[Boltzmann equation in the hybrid HSE06] chalcopyrite copper aluminum disulfide [I-42d, tetragonal], temperature: 300: mean lattice thermal conductivity at 300 K by the Boltzmann equation in HSE06 = 6.07 W/(m K), lattice thermal conductivity in its worst direction at 300 K by the Boltzmann equation in HSE06 = 6.02 W/(m K), ratio of the best direction's lattice thermal conductivity to the worst's at 300 K by the Boltzmann equation in HSE06 = 1.02, mean width of the phonons, as a share of their frequency, at 300 K by the Boltzmann equation in HSE06 = 2.58 %, share of the lattice thermal conductivity that is tunnelling between modes at 300 K by the Boltzmann equation in HSE06 = 2.22 %
[Boltzmann equation in the hybrid HSE06] chalcopyrite copper gallium telluride, temperature: 300: mean lattice thermal conductivity at 300 K by the Boltzmann equation in HSE06 = 9.91 W/(m K), lattice thermal conductivity in its worst direction at 300 K by the Boltzmann equation in HSE06 = 9.73 W/(m K), ratio of the best direction's lattice thermal conductivity to the worst's at 300 K by the Boltzmann equation in HSE06 = 1.05, mean width of the phonons, as a share of their frequency, at 300 K by the Boltzmann equation in HSE06 = 1.07 %, share of the lattice thermal conductivity that is tunnelling between modes at 300 K by the Boltzmann equation in HSE06 = 1.28 %; vs measured: thermal conductivity = 8 W/(m K) (polycrystal, 295 K, laser flash with Dulong-Petit heat capacity)
[Boltzmann equation in the hybrid HSE06+D3] rhombohedral NiHfBr6 [R3, rhombohedral], temperature: 300 (remark: without scattering by spins): mean lattice thermal conductivity at 300 K by the Boltzmann equation in HSE06 = 1.48 W/(m K), lattice thermal conductivity in HSE06 at 300 K in the worst direction = 0.60 W/(m K), ratio of the lattice thermal conductivity in HSE06 at 300 K in the best direction to that in the worst = 3.16
[Boltzmann equation in the hybrid HSE06] orthorhombic Sr2GeSe4 [Ama2, orthorhombic], temperature: 300: mean lattice thermal conductivity at 300 K by the Boltzmann equation in HSE06 = 0.38 W/(m K), lattice thermal conductivity in its worst direction at 300 K by the Boltzmann equation in HSE06 = 0.33 W/(m K), ratio of the best direction's lattice thermal conductivity to the worst's at 300 K by the Boltzmann equation in HSE06 = 1.35, mean width of the phonons, as a share of their frequency, at 300 K by the Boltzmann equation in HSE06 = 7.39 %, share of the lattice thermal conductivity that is tunnelling between modes at 300 K by the Boltzmann equation in HSE06 = 49.22 %